chalcopyrite copper gallium telluride in I-42d, #122 was studied in r²SCAN, where its cell volume per atom equals 27 Å3/atom.
Within HSE, Sr3Al2N4 in Pnna is found to have a calculated band-gap energy of 3.1 eV.
Experiment gives C6H4O4N2 (P21/c) a formation enthalpy of -0.02462 eV/atom (combustion calorimetry). C6H4O4N2 in P21/c was studied in r2SCAN+rVV10, where its E_f equals -0.1 eV per atom.
Within r²SCAN, the (100) Yb₃AlO surface in Pm-3m, #221 is found to have a ΔE_ads of undissociated NH₃ at the r²SCAN level of -0.80 eV.
Within r²SCAN, Pd₁₃Te₂ in P-1, #2 is found to have a bulk modulus of 159 GPa.
Within r²SCAN, layered perovskite strontium pyroniobate in Cmc2₁, #36 is found to have an E_f of -3.2 eV per atom.
Ba4Ta2O9 in P63/m was studied in SCAN, where its calculated band-gap energy equals 4.5 eV.
Within r²SCAN, the (031) Y₆InSi₂ surface in Immm, #71 is found to have a surface formation energy of 1.2 J/m2.
Mg2SnSiP4 in I-4 was studied in NEVPT2, where its Co²⁺ ⁴A_2 → ⁴T_1(F) transition energy equals 1.016 eV and its ⁴T1(P) crystal-field transition energy of divalent cobalt equals 2.43 eV.
In the lab, CuSbSe2 (Pnma) shows a band gap of 1.09 eV (approximate value). Within HSE, příbramite (copper antimony diselenide) in Pnma, #62 is found to have a calculated minimum direct energy gap of 1.28 eV and a bandgap calculated with spin–orbit coupling (SOC) of 1.15 eV.
CeCu3Al2 in Cmmm was studied in r²SCAN, where its E_f equals -0.4 eV per atom.
The (211) surface of CeCoAl4 in Pmma was studied in r²SCAN, where its vacuum work function equals 4.0 eV.
Measurements on CuMnO2 (C2/m) find an ordered moment of 3.03 μB (for Mn, 4 K, neutron powder diffraction). Within r2SCANh, CuMnO2 in C2/m is found to have a maximum atomic magnetic moment μ_max of 3.31 Bohr magnetons, a J_s of 0.00 T and an energy of the lowest non-ferromagnetic order relative to the ferromagnetic state of -42 meV per magnetic atom.
Ag₁₆Mg₇Ga₈SnF₅₆ in C2/m, #12 was studied in HSE, where its bandgap calculated with spin–orbit coupling (SOC) equals 2.68 eV.
Within r2SCANh, ordered Cd₀.₀₆₂₅Zn₀.₉₃₇₅GeO₃ in R3, #146 is found to have a bandgap calculated with spin–orbit coupling (SOC) of 4.18 eV, a D_calc of 6.36 g/cm³ and a formation energy with respect to competing phases of 21 meV atom⁻¹.
As measured, Ti (P63/mmc) has a volume of 17.66 Å³/atom (diffraction). fcc titanium (spin-restricted) was studied in r²SCAN, where its cell volume per atom equals 17 Å3/atom.
Within r²SCAN, Ba₂SrTeO₆ in R-3, #148 is found to have an E_f of -2.6 eV per atom.
Within r2SCAN+rVV10, BiTiO₃Br in C2/m, #12 is found to have a bulk modulus of 60 GPa.
Within HSE, TlPt₂S₃ in P-3m1, #164 is found to have a calculated band-gap energy of 1.2 eV.
Experimentally, MnSb2Se4 (C2/m) has a band gap of 0.31 eV (powder, infrared diffuse reflectance). MnSb₂Se₄ in C2/m, #12 was studied in r2SCAN+rVV10, where its calculated band-gap energy equals 0.8 eV.
InAsO₃ in R3m, #160 was studied in r²SCAN, where its electronic contribution to the dielectric constant from r2SCAN equals 3.54.
Within r²SCAN, Mg₂Rh₃Si in Cmmm, #65 is found to have an E_f of -0.8 eV per atom.
Within r²SCAN, Ti₆ZnGa in Pm-3, #200 (remark: the magnetic order is undecided) is found to have a magnetization M of 0.0 μB/atom.
C15 HfNi₂ was studied in GGA-PBEsol, where its modulus of rigidity (G) equals 94 GPa and its Young modulus equals 243 GPa.
the (001) KAlTe₂ surface in C2/c, #15 (atoms: as cut) was studied in HSE06, as a correction to r2SCAN+rVV10, where its ionisation potential at the HSE06 level equals 5.06 eV and its EA (HSE06) equals 2.21 eV.
the (107) Nb₄W₅ surface in I4/mmm, #139 was studied in r²SCAN, where its vacuum work function equals 4.5 eV.
Zn₇MnHf₈F₄₈ in R-3, #148 was studied in PBE0, where its cell volume per atom equals 16 Å3/atom.
Interstitial fluorine (Fᵢ) in lead tetroxide in P4₂/mbc, #135 was studied in r2SCAN, against HSE06's band edges, where its donor ionization energy ΔE_D from the conduction band edge equals 1.38 eV, its acceptor charge transition level referenced to the VBM equals 0.71 eV and its trap depth of the deepest defect level, relative to the nearest band edge equals 0.71 eV.
Within r2SCANh, Cd8Ga8P8OS7 in P1 is found to have a cell volume per atom of 22 Å3/atom.
Within r²SCAN, the (010) KAg₁₅Ga₁₆Se₂₄S₈ surface in P1, #1 is found to have a surface formation energy of 0.5 J/m2.
NaTbSe₂ in R-3m, #166 was studied in r2SCAN, averaged at 300 K, over all directions, where its average hole effective mass equals 0.77 m_0.
Within r²SCAN, scheelite-type potassium perruthenate is found to have a modulus of rigidity (G) of 12 GPa and a Young modulus of 32 GPa.